Simulation summary

Q: What does HSEsol give for YCuOSe (P4/nmm)?
A: The volume is 16 Å³/atom.

Q: What does r2SCAN give for MgPdAl (Imma)?
A: The volume is 16 Å³/atom.

Task: estimate the r²SCAN+rVV10 result for La3CdO (Imma).
Answer: volume 26 Å³/atom

Task: estimate the r2SCAN result for Sr7V4Te12O41 (P-1).
Answer: volume 16 Å³/atom

Task: estimate the r2SCAN result for Mn13Fe3 (P4/mmm).
Answer: volume 13 Å³/atom

Task: estimate the r2SCAN result for Rh3Pb2Sb (Cmcm).
Answer: volume 20 Å³/atom

Q: What does r²SCAN+rVV10 give for Ag8Cd4Sn3ReSe12S4 (Cm)?
A: The volume is 26 Å³/atom.

Task: estimate the r2SCAN result for Ba3NiO5 (I4/mcm).
Answer: volume 17 Å³/atom

Task: estimate the HSEsol result for Ag8Ga8Te7SeS8 (P1).
Answer: volume 25 Å³/atom

Task: estimate the HSE06+D3 result for Y12In11SbS36 (Pm).
Answer: volume 26 Å³/atom

Q: What does HSE06 give for beta-Li2TiO3 (C2/c)?
A: The volume is 9 Å³/atom.
Experiment gives it a volume of 8.86 Å³/atom (diffraction).

Q: What does HSE06 give for Mg3ZnTe4 (I-42m)?
A: The volume is 33 Å³/atom.

Task: estimate the r2SCAN result for Ge15VTe8Se8 (P1).
Answer: volume 26 Å³/atom

Q: What does r²SCAN+rVV10 give for TlScF6 (R-3)?
A: The volume is 14 Å³/atom.

Task: estimate the r2SCAN result for La5Ru3Al2 (I213) (no spin).
Answer: volume 25 Å³/atom

Q: What does r²SCAN+rVV10 give for Ac(CN2)Cl (P21/m)?
A: The volume is 17 Å³/atom.